Simulation summary

r²SCAN+rVV10 gives Ac3P2S [#71] a formation energy of -2.00 eV/atom. DFT-r2SCAN predicts that Lu3As5O12 [#146] has a magnetic moment of 0.00 μB/atom. RPBE gives Ta7Nb2Te(100) surface [#14] (slab: large) an adsorption energy of H by RPBE of -0.41 eV, an adsorption energy of Cl by RPBE of -0.47 eV and an adsorption energy of H less that of Cl by RPBE of 0.06 eV. RPBE gives the (100) surface of RhTe [P21/c] (slab: large) an adsorption energy of H by RPBE of 0.09 eV, an adsorption energy of CH3 by RPBE of 1.46 eV and an adsorption energy of H less that of CH3 by RPBE of -1.38 eV. DFT-r2SCAN gives Al14Si3N18 [P3m1] a density of 3.24 g/cm³, an energy above competing phases of 70 meV/atom and a cohesive energy of 5.79 eV/atom. r²SCAN+rVV10 gives the (103) surface of AgCuZnSiS4 [I-4] a surface energy of 0.65 J/m2. DFT-HSE06 predicts that Sn(IO3)4 [P-1] has a theoretical band gap of 4.21 eV. In the lab, Sn(IO3)4 (P-1) shows a band gap of 3.96 eV. DFT-r2SCAN gives BaCaZr2O6 [Pmn21] a density of 5.43 g/cm³, an energy above competing phases of 41 meV/atom and a cohesive energy of 6.81 eV/atom. DFT-r2SCAN gives Ta27Fe24Si(0001) surface [#166] an adsorption energy of whole CH4 in r2SCAN of -0.27 eV. DFT-r2SCAN gives Ba3Al12Se20 [Pmn21] a shear modulus of 18 GPa and a Young's modulus of 45 GPa. DFT-r2SCAN predicts that CsNb16V9Cr12Si6Bi2 [#187] has a surface energy of the lowest termination of the easiest face of 0.12 J/m² and a work function of the lowest termination of the easiest face of 1.76 eV. r²SCAN+U predicts that Cs2FeO4 [#62] has a density of 4.36 g/cm³ and an energy above competing phases of 40 meV/atom. r²SCAN+U predicts that Li3Mg5Ti14Si2O32 [P1] has a formation energy of -3.06 eV/atom. r²SCAN+rVV10 gives TaHS2 [#160] a barrier to sliding of 1.50 meV/Å² and a barrier to sliding, at the harder gap if there are two of 1.50 meV/Å². DFT-HSE06 gives Mg31TiIrV15O72 [#143] a theoretical band gap of 1.74 eV. DFT-r2SCAN predicts that a H interstitial in alpha-PdSn2 has a binding energy of one added H atom of -0.85 eV, a volume that one added H atom takes up of 9.0 Å³ and a change of the cell's net moment with one H atom added of 0.00 μB. r²SCAN+rVV10 gives In2TiO5 [#63] a formation energy of -2.38 eV/atom. DFT-r2SCAN gives CrTa2O8 [Pnma] a formation energy of -2.60 eV/atom. DFT-HSE06 predicts that NaErGeO4 [Pnma] has a formation energy of -2.58 eV/atom. r²SCAN, at 300 K with vibrations predicts that SmTa26C27 [#164] has a volume at 300 K with vibrations by r2SCAN of 11.38 Å³ per atom. r²SCAN+rVV10 predicts that Na8Lu4Bi4HTe16 [C2/m] (no spin) has a density of 6.25 g/cm³, a cohesive energy of 3.40 eV/atom and a states at Fermi level of 0.044 per eV per atom. DFT-r2SCAN gives Co4Ge3Si [#146] a density of 8.61 g/cm³, an energy above competing phases of 86 meV/atom, a cohesive energy of 4.50 eV/atom and a states at Fermi level of 0.21 per eV per atom. r²SCAN+rVV10 predicts that NaInGeSe4 [#62] has a density of 4.63 g/cm³, an energy above competing phases of 5 meV/atom and a cohesive energy of 3.37 eV/atom. DFT-r2SCAN gives Co28Al [#217] a largest atomic moment of 1.97 μB, a magnetisation of 1.84 T, a size of the spin polarisation at Fermi level of 56 % and a lead of parallel spins over the best other order of 127 meV per magnetic atom.